With DFT-r2SCAN, we obtain for PbPt2Zr2Si [R3m] a ρ of 10.77 g/cm³, a ⟨dNN⟩ of 2.633 Å, a unit-cell parameter a of 4.435 Å, a lattice constant c of 21.95 Å and a mean distance d_avg of the 4 nearest atoms from the Pb site of 2.796 Å.
Calculations on ZnIrNbMg [F-43m] with DFT-r2SCAN yield a ρ of 9.964 g/cm³, a ⟨dNN⟩ of 2.727 Å, a unit-cell parameter a of 6.298 Å and a mean distance d_avg of the 8 nearest atoms from the Nb site of 2.727 Å.
Calculations on GaAs2 [Pa-3] with DFT-r2SCAN yield a ρ of 5.931 g/cm³, a ⟨dNN⟩ of 2.447 Å, a unit-cell parameter a of 6.265 Å and a mean distance d_avg of the 6 nearest atoms from the Ga site of 2.635 Å.
With DFT-r2SCAN, we obtain for AlGaIn3As2Sb3 [Cm] a ρ of 5.322 g/cm³, a ⟨dNN⟩ of 2.611 Å, a unit-cell parameter a of 14.58 Å, a lattice parameter b of 4.384 Å, a lattice constant c of 10.74 Å and a β (conventional cell) of 119.6 deg.
Calculations on NiTeSe [P3m1] with DFT-r2SCAN yield a ρ of 7.095 g/cm³, a ⟨dNN⟩ of 2.472 Å, a unit-cell parameter a of 3.715 Å, a lattice constant c of 5.193 Å and a mean distance d_avg of the 6 nearest atoms from the Ni site of 2.489 Å. Experimentally, NiTeSe (kitkaite, hexagonal, P-3m1) has a density of 7.19 g/cm³.
Calculations on CaCsBrCl2 [P4/mbm] with DFT-r2SCAN yield a ρ of 3.235 g/cm³, a ⟨dNN⟩ of 2.940 Å, a unit-cell parameter a of 7.591 Å, a lattice constant c of 5.768 Å, a mean Cl–neighbor distance (2 nearest neighbors) of 2.715 Å and a mean Br–neighbor distance (2 nearest neighbors) of 2.884 Å.
Calculations on Al3Ga5N8 [R3m] with DFT-r2SCAN yield a ρ of 5.101 g/cm³, a ⟨dNN⟩ of 1.917 Å, a unit-cell parameter a of 3.147 Å, a lattice constant c of 61.69 Å and a mean distance d_avg of the 4 nearest atoms from the N site of 1.927 Å.
Calculations on In2CdZnLi2Se6 [P1] with DFT-HSE06 yield a ρ of 4.736 g/cm³, a ⟨dNN⟩ of 2.512 Å, a unit-cell parameter a of 7.269 Å, a lattice parameter b of 7.269 Å, a lattice constant c of 7.276 Å and a mean Cd–neighbor distance (4 nearest neighbors) of 2.652 Å.
Calculations on InY3N [Pm-3m] (+2.25% biaxial strain parallel to (001)) with DFT-r2SCAN yield a ρ of 5.705 g/cm³, a ⟨dNN⟩ of 2.620 Å, a shortest Y–neighbor distance in the first coordination shell of 2.380 Å, a largest Y–ligand distance in the first coordination shell of 2.459 Å and a strain perpendicular to the (001) plane of -1.043 %.
With DFT-r2SCAN, we obtain for Ba2Zn2SiPb [P-6m2] a ρ of 5.903 g/cm³, a ⟨dNN⟩ of 2.941 Å, a unit-cell parameter a of 4.574 Å, a lattice constant c of 9.950 Å and a mean distance d_avg of the 3 nearest atoms from the Pb site of 2.641 Å.
Calculations on CaNiZnSi2 [I-4m2] with DFT-r2SCAN yield a ρ of 4.534 g/cm³, a ⟨dNN⟩ of 2.528 Å, a unit-cell parameter a of 4.011 Å, a lattice constant c of 10.03 Å and a mean distance d_avg of the 4 nearest atoms from the Zn site of 2.399 Å.
Calculations on SnAgSb2 [Cmmm] with DFT-PBEsol yield a ρ of 7.676 g/cm³, a ⟨dNN⟩ of 2.833 Å, a unit-cell parameter a of 5.890 Å, a lattice parameter b of 8.258 Å, a lattice constant c of 4.181 Å and a mean distance d_avg of the 6 nearest atoms from the Ag site of 2.845 Å.
With DFT-r2SCAN, we obtain for Sn2Sc6C [Fm-3m] a ρ of 4.649 g/cm³, a ⟨dNN⟩ of 2.438 Å, a unit-cell parameter a of 9.052 Å and a mean distance d_avg of the 6 nearest atoms from the C site of 2.220 Å.
Calculations on BaAs2InS4 [I222] with DFT-r2SCAN yield a ρ of 4.472 g/cm³, a ⟨dNN⟩ of 2.602 Å, a unit-cell parameter a of 7.022 Å, a lattice parameter b of 7.256 Å, a lattice constant c of 7.730 Å and a mean distance d_avg of the 2 nearest atoms from the As site of 2.585 Å.
With DFT-r2SCAN, we obtain for Hg5Se2Te3 [R3m] a ρ of 7.750 g/cm³, a ⟨dNN⟩ of 2.755 Å, a unit-cell parameter a of 4.542 Å, a lattice constant c of 55.53 Å and a mean distance d_avg of the 4 nearest atoms from the Hg site of 2.782 Å.
Calculations on VNbO5 [Pmn21] with r²SCAN+D3(BJ) yield a ρ of 4.081 g/cm³, a ⟨dNN⟩ of 1.759 Å, a unit-cell parameter a of 3.691 Å, a lattice parameter b of 4.012 Å, a lattice constant c of 12.30 Å and a mean V–neighbor distance (5 nearest neighbors) of 1.844 Å.
With r²SCAN+D3(BJ), we obtain for Au2Ga2S3Se [R3m] a ρ of 6.198 g/cm³, a ⟨dNN⟩ of 2.366 Å, a unit-cell parameter a of 3.856 Å, a lattice constant c of 44.23 Å and a mean distance d_avg of the 4 nearest atoms from the Au site of 2.454 Å.
Calculations on In3PdSr2 [Cm] with DFT-r2SCAN yield a ρ of 6.259 g/cm³, a ⟨dNN⟩ of 2.973 Å, a unit-cell parameter a of 11.37 Å, a lattice parameter b of 4.834 Å, a lattice constant c of 7.918 Å and a β (conventional cell) of 130.2 deg.
Calculations on beta-HgS (uniaxially strained by -1% along [001]) with DFT-r2SCAN yield a ρ of 7.425 g/cm³, a ⟨dNN⟩ of 2.566 Å, a shortest Hg–neighbor distance in the first coordination shell of 2.566 Å, a largest Hg–ligand distance in the first coordination shell of 2.566 Å and an average Poisson strain of 0.445 %. Experimentally, unstrained HgS (cubic, black, F-43m) has a density of 7.73 g/cm³ (293 K).
With DFT-r2SCAN, we obtain for Sn5Pb4Si [R3m] a ρ of 6.662 g/cm³, a ⟨dNN⟩ of 2.829 Å, a unit-cell parameter a of 4.632 Å, a lattice constant c of 58.37 Å and a mean distance d_avg of the 4 nearest atoms from the Pb site of 2.950 Å.
With DFT-r2SCAN, we obtain for ZrHgAg2S2TeSe [P1] a ρ of 5.862 g/cm³, a ⟨dNN⟩ of 2.531 Å, a unit-cell parameter a of 6.005 Å, a lattice parameter b of 6.034 Å, a lattice constant c of 7.383 Å and a mean distance d_avg of the 4 nearest atoms from the Zr site of 2.547 Å.
Calculations on CoZn [Pm-3m] with DFT-r2SCAN yield a ρ of 8.864 g/cm³, a ⟨dNN⟩ of 2.473 Å, a unit-cell parameter a of 2.856 Å and a mean distance d_avg of the 8 nearest atoms from the Zn site of 2.473 Å.
With DFT-r2SCAN, we obtain for AlGa3SbP2N [Pmm2] a ρ of 4.729 g/cm³, a ⟨dNN⟩ of 2.204 Å, a unit-cell parameter a of 3.731 Å, a lattice parameter b of 7.736 Å, a lattice constant c of 5.279 Å and a mean Sb–neighbor distance (4 nearest neighbors) of 2.589 Å.
With DFT-r2SCAN, we obtain for CdKSbBr3Cl3 [P1] a ρ of 3.443 g/cm³, a ⟨dNN⟩ of 2.748 Å, a unit-cell parameter a of 6.956 Å, a lattice parameter b of 7.021 Å, a lattice constant c of 7.044 Å and a mean Cl–neighbor distance (2 nearest neighbors) of 2.665 Å.
With DFT-HSE06, we obtain for AgKC2 [P4/mmm] a ρ of 2.863 g/cm³, a ⟨dNN⟩ of 1.908 Å, a unit-cell parameter a of 4.318 Å, a lattice constant c of 5.318 Å and a mean distance d_avg of the 8 nearest atoms from the K site of 3.116 Å.
Calculations on ZnMgSeS [Cc] with DFT-r2SCAN yield a ρ of 3.666 g/cm³, a ⟨dNN⟩ of 2.403 Å, a unit-cell parameter a of 8.033 Å, a lattice parameter b of 8.032 Å, a lattice constant c of 6.895 Å and a β (conventional cell) of 125.2 deg.
Calculations on Cu9PdLi2 [P-3m1] with DFT-PBEsol yield a ρ of 8.164 g/cm³, a ⟨dNN⟩ of 2.526 Å, a unit-cell parameter a of 5.103 Å, a lattice constant c of 6.243 Å, a mean Pd–neighbor distance (12 nearest neighbors) of 2.565 Å and a mean Li–neighbor distance (12 nearest neighbors) of 2.544 Å.
With DFT-r2SCAN, we obtain for WVN [C2/m] a ρ of 12.22 g/cm³, a ⟨dNN⟩ of 2.066 Å, a unit-cell parameter a of 9.943 Å, a lattice parameter b of 2.809 Å, a lattice constant c of 4.884 Å and a β (conventional cell) of 97.46 deg.
With DFT-HSE06, we obtain for B-V2O5 [C2/c] a ρ of 4.221 g/cm³, a ⟨dNN⟩ of 1.666 Å, a unit-cell parameter a of 11.76 Å, a lattice parameter b of 4.644 Å, a lattice constant c of 5.393 Å and a β (conventional cell) of 103.7 deg. In the lab, V2O5 (C2/c) shows a = 11.972, b = 4.702, c = 5.325 Å (powder, X-ray diffraction, on the paper's own axes). In the lab, V2O5 (rhombic, Pmmn) shows a density of 3.357 g/cm³ (291 K).
Calculations on In2Au2S3Se [C2] with DFT-HSE06 yield a ρ of 6.320 g/cm³, a ⟨dNN⟩ of 2.396 Å, a unit-cell parameter a of 12.87 Å, a lattice parameter b of 5.974 Å, a lattice constant c of 6.245 Å and a β (conventional cell) of 119.1 deg.
Calculations on LaCuIn2Si [Imm2] with DFT-r2SCAN yield a ρ of 6.938 g/cm³, a ⟨dNN⟩ of 2.737 Å, a unit-cell parameter a of 4.338 Å, a lattice parameter b of 4.451 Å, a lattice constant c of 11.41 Å and a mean distance d_avg of the 10 nearest atoms from the Cu site of 2.982 Å.
With DFT-r2SCAN, we obtain for AuIn2Sn [I-4m2] a ρ of 9.621 g/cm³, a ⟨dNN⟩ of 3.214 Å, a unit-cell parameter a of 4.554 Å, a lattice constant c of 9.075 Å and a mean distance d_avg of the 12 nearest atoms from the In site of 3.216 Å.